Na2Te (No. 225) by PET-OMAD-S (machine-learned potential) -> mean atomic volume 31.8 A^3/atom [observed: volume = 32.60 Å³/atom (diffraction)]
In4P3Bi (No. 121) by DFT-PBEsol -> mean atomic volume 28.1 A^3/atom
AuYGe (No. 186) by DFT-r2SCAN -> mean atomic volume 20.9 A^3/atom [observed: volume = 20.52 Å³/atom (diffraction)]
Bi2YO4Cl (No. 123) by optB88-vdW -> mean atomic volume 17.4 A^3/atom [observed: volume = 16.46 Å³/atom (diffraction)]
Al2CuRu (No. 123) by DFT-r2SCAN -> mean atomic volume 13.1 A^3/atom
purple gold (Al2Au) by DFT-r2SCAN -> mean atomic volume 18.1 A^3/atom [observed: volume = 18.00 Å³/atom (diffraction)]
epsilon-TiH2 (No. 139) by DFT-r2SCAN -> mean atomic volume 7.1 A^3/atom [observed: volume = 7.25 Å³/atom (diffraction)]
NbZrC2 (No. 164) by MACE-MPA-0 (machine-learned potential) -> mean atomic volume 12.8 A^3/atom
CsCl-type ScMg by SevenNet-l3i5 (machine-learned potential) -> mean atomic volume 23.2 A^3/atom
face-centered cubic Li by DFT (LDA) -> mean atomic volume 19.2 A^3/atom [observed: volume = 21.35 Å³/atom (diffraction)]
ZnO (F-43m) by DFT-PBE -> mean atomic volume 12.3 A^3/atom [observed: ZnO (P63mc): volume = 11.90 Å³/atom (293 K, diffraction)]
zinc-blende ZnTe, +0.5% equibiaxial strain in (111) by CHGNet 0.3.0 (machine-learned potential) -> mean atomic volume 29.7 A^3/atom [observed: unstrained ZnTe (F-43m): volume = 28.22 Å³/atom (diffraction)]
baddeleyite-type TiO2 by DFT-PBE -> mean atomic volume 10.0 A^3/atom [observed: volume = 8.68 Å³/atom (diffraction)]
RbN3 (No. 123), +1.5% equibiaxial strain in (100) by r²SCAN+D3(BJ) -> mean atomic volume 19.4 A^3/atom
TiP-type ZrAs, +1% equibiaxial strain in (0001) by PET-MAD-S 1.6 (machine-learned potential) -> mean atomic volume 20.7 A^3/atom [observed: unstrained ZrAs (P63/mmc): volume = 20.16 Å³/atom (diffraction)]
osbornite (TiN) by DFT-PBE -> mean atomic volume 9.6 A^3/atom [observed: volume = 9.49 Å³/atom (diffraction)]
WTaHf2N2 (No. 99) by revPBE -> mean atomic volume 14.7 A^3/atom
SiC (No. 187) by DFT-r2SCAN -> mean atomic volume 9.0 A^3/atom [observed: SiC (R3m): volume = 10.36 Å³/atom (diffraction)]
AlBAs2 (No. 160) by TPSS -> mean atomic volume 18.6 A^3/atom
Al3NiPtIr (No. 99) by DFT-r2SCAN -> mean atomic volume 13.2 A^3/atom
delta-AlLiO2 by DFT-PBEsol -> mean atomic volume 7.8 A^3/atom [observed: AlLiO2 (P41212): volume = 10.52 Å³/atom (diffraction)]
famatinite Cu3SbS4 (I-42m) by DFT-PBEsol -> mean atomic volume 18.9 A^3/atom [observed: volume = 19.55 Å³/atom (diffraction)]
MoP (No. 187) by PW91 -> mean atomic volume 14.7 A^3/atom [observed: volume = 14.35 Å³/atom (diffraction)]
ZnHgP (No. 216) by PET-MAD-S 1.6 (machine-learned potential) -> mean atomic volume 20.4 A^3/atom